{"formula": "tetragonal NaGaSiO₄", "sg": "I4̄, No. 82", "xc": "HSE06+BSE", "binding energy of the lowest Q = 0 exciton [eV]": 1.175, "lowest bright exciton energy [eV]": 5.101, "n at 589 nm including e–h interaction": 1.656}
{"formula": "orthorhombic Ga₆AlAsSb₆", "sg": "Imm2, No. 44", "case": "uniaxial strain ε = -1% along [100]", "xc": "r2SCAN", "computed band gap [eV]": 0.57}
{"formula": "orthorhombic KGaH₂", "sg": "Cmcm, No. 63", "xc": "r2SCAN", "electron effective mass m* [m0]": 0.14}
{"formula": "hexagonal BaZnBO₃F", "sg": "P6̄, No. 174", "case": "+1% (112̄0) biaxial strain", "xc": "PET-MAD-S 1.6 (machine-learned potential)", "volume per atom [Å^3/atom]": 13.7, "measured": "unstrained BaZnBO3F (P-6): volume = 13.59 Å³/atom (diffraction)"}
{"formula": "rhombohedral yttrium orthoaluminate", "sg": "R3̄c, No. 167", "case": "-1.2% (0001) biaxial strain", "xc": "B3PW91", "computed band gap [eV]": 7.18}
{"formula": "cubic ErCu₄Zn", "sg": "F4̄3m, No. 216", "xc": "PET-OMat-S (machine-learned potential)", "remark": "without LO-TO splitting", "ω_max(Γ) [cm-1]": 297}
{"formula": "trigonal MoVS₂Se₂", "sg": "P3m1, No. 156", "case": "P = 2 GPa", "xc": "optB86b-vdW", "volume per atom [Å^3/atom]": 18.1}
{"formula": "tetragonal Co₂HfSi₂", "sg": "I4/mmm, No. 139", "case": "+0.75% (100) biaxial strain", "xc": "CHGNet 0.3.0 (machine-learned potential)", "volume per atom [Å^3/atom]": 13.3}